{"formula": "CaZrF6", "sg": "Fm-3m", "case": "on the lattice of CaTiF6", "xc": "DD-r2SCANH", "calculated lowest direct bandgap [eV]": 13.79}
{"formula": "tetragonal Ag1 Al1 Mg2 Te4", "sg": "I-42m, #121", "xc": "HSE06", "calculated lowest direct bandgap [eV]": 2.613}
{"formula": "tetragonal Be4 Cd1 S1 Se4", "sg": "I-4m2, #119", "xc": "GW (G0W0@HSE06)", "calculated lowest direct bandgap [eV]": 3.779}
{"formula": "Na2AcLuSe4", "sg": "P2/m", "xc": "HSE06", "calculated lowest direct bandgap [eV]": 2.933}
{"formula": "rhombohedral ordered MgS0.8Se0.2", "sg": "R3m, #160", "xc": "PBEsol", "calculated lowest direct bandgap [eV]": 2.610}
{"formula": "trigonal Cd2 O3 Sr1", "sg": "P-3m1, #164", "xc": "HLE16", "calculated lowest direct bandgap [eV]": 2.106}
{"formula": "trigonal S2 Si1", "sg": "P3221, #154", "case": "pressurized to 3 GPa", "xc": "r2SCAN+D3(BJ)-ATM", "calculated lowest direct bandgap [eV]": 2.762}
{"formula": "rhombohedral As2 Ba1 O11 Ta2", "sg": "R-3m, #166", "case": "biaxially strained by -1.2% in the (11-20) plane", "xc": "HSE06", "calculated lowest direct bandgap [eV]": 4.420}
{"formula": "rhombohedral Bi1 Cl6 In1 K2", "sg": "R3, #146", "xc": "LAK", "calculated lowest direct bandgap [eV]": 2.834}
{"formula": "trigonal ordered LiSe0.75S0.25", "sg": "P3m1, #156", "xc": "PBE0", "calculated lowest direct bandgap [eV]": 2.035}
{"formula": "rhombohedral Al1 Te1", "sg": "R3m, #160", "xc": "HSE06+D3(BJ)", "calculated lowest direct bandgap [eV]": 2.431}
{"formula": "trigonal In1 Na1 O8 W2", "sg": "P-3m1, #164", "xc": "evGW0@r2SCAN", "calculated lowest direct bandgap [eV]": 6.966}
{"formula": "zircon-type BiVO4", "xc": "HSE03", "calculated lowest direct bandgap [eV]": 3.487}
{"formula": "hexagonal Be1 O1", "sg": "P63/m, #176", "xc": "LDA", "calculated lowest direct bandgap [eV]": 6.399, "lab value": "Be1 O1 (P63mc): band gap = 10.5 eV"}
{"formula": "triclinic La3 S8 Y1", "sg": "P1, #1", "xc": "vdW-DF-C09", "calculated lowest direct bandgap [eV]": 1.889}
{"formula": "hexagonal ordered AgIn0.5Ga0.5O2", "sg": "P-6m2, #187", "xc": "HSE06", "calculated lowest direct bandgap [eV]": 2.633}
{"formula": "CaCdZn2S4", "sg": "Amm2", "case": "-1.5% uniaxial strain along [100]", "xc": "vdW-DF-cx", "calculated lowest direct bandgap [eV]": 1.583}
{"formula": "tetragonal B1 In1 N2", "sg": "P-4m2, #115", "case": "+1.5% (110) biaxial strain, out-of-plane dimension fixed", "xc": "HSE06", "calculated lowest direct bandgap [eV]": 1.782}
{"formula": "rhombohedral I6 Li2 Ti1", "sg": "R-3, #148", "case": "lattice fixed to that of Li2HfI6", "xc": "RS-DDH", "calculated lowest direct bandgap [eV]": 2.211}
{"formula": "Al5P3As2", "sg": "Cm", "case": "at 2 GPa", "xc": "LDA", "calculated lowest direct bandgap [eV]": 1.741}
{"formula": "trigonal ordered Hg0.25Zn0.75Se0.5Te0.5", "sg": "P3m1, #156", "case": "-1.5% strain applied along the [11-20] axis", "xc": "r²SCAN", "remark": "doubtful: the gap is so narrow that the bands may be crossed or inverted", "calculated lowest direct bandgap [eV]": 0.032}
{"formula": "rhombohedral Mg1 Se2 Sr1", "sg": "R-3m, #166", "case": "biaxially strained by +1.5% in the (0001) plane", "xc": "HSE06", "calculated lowest direct bandgap [eV]": 3.003}
{"formula": "rhombohedral Ga1 Sb3 Se4 Te2", "sg": "R3m, #160", "case": "biaxially strained by +0.8% in the (0001) plane", "xc": "HISS", "calculated lowest direct bandgap [eV]": 0.745}
{"formula": "orthorhombic Al1 B1 Ga2 P4", "sg": "Amm2, #38", "case": "-4.5% strain applied along the [010] axis", "xc": "r²SCAN", "calculated lowest direct bandgap [eV]": 0.964}
{"formula": "GaAl4As5", "sg": "Imm2", "xc": "DD-r2SCANH", "calculated lowest direct bandgap [eV]": 2.385}
{"formula": "trigonal Hg1 I1 O6 Y1", "sg": "P312, #149", "xc": "B1WC", "calculated lowest direct bandgap [eV]": 3.103}
{"formula": "AgAlO2", "sg": "Pna21", "case": "+4.5% uniaxial strain along [001], other dimensions held", "xc": "GW (G0W0@PBEsol)", "calculated lowest direct bandgap [eV]": 2.358}
{"formula": "α-SnS", "case": "+2% strain applied along the [001] axis", "xc": "HSE06", "calculated lowest direct bandgap [eV]": 1.768, "lab value": "unstrained SnS (orthorhombic, Pnma): smallest direct gap = 1.3 eV (approximate)"}
{"formula": "trigonal Bi2 O6 Sr1", "sg": "P-31m, #162", "case": "biaxially strained by +4.5% in the (10-10) plane", "xc": "HSE06", "calculated lowest direct bandgap [eV]": 2.834, "elastic strain energy [meV atom⁻¹]": 24.03, "avg. in-plane stress (+ = tension) [GPa]": 5.123}
{"formula": "orthorhombic tridymite (SiO2)", "sg": "C2221, #20", "case": "-0.8% strain applied along the [100] axis", "xc": "AM05", "calculated lowest direct bandgap [eV]": 5.797, "lab value": "unstrained SiO2 (P42/mnm): optical gap = 8.75 eV (single crystal, 290 K, optical absorption threshold)"}
{"formula": "tetragonal ordered Mg0.5Hg0.5S", "sg": "P-4m2, #115", "case": "-2% strain applied along the [100] axis", "xc": "WC", "calculated lowest direct bandgap [eV]": 1.048}
{"formula": "tetragonal ordered Cd0.5Zn0.5SnAs2", "sg": "I-4, #82", "case": "pressurized to 1.5 GPa", "xc": "HSE06", "calculated lowest direct bandgap [eV]": 0.572}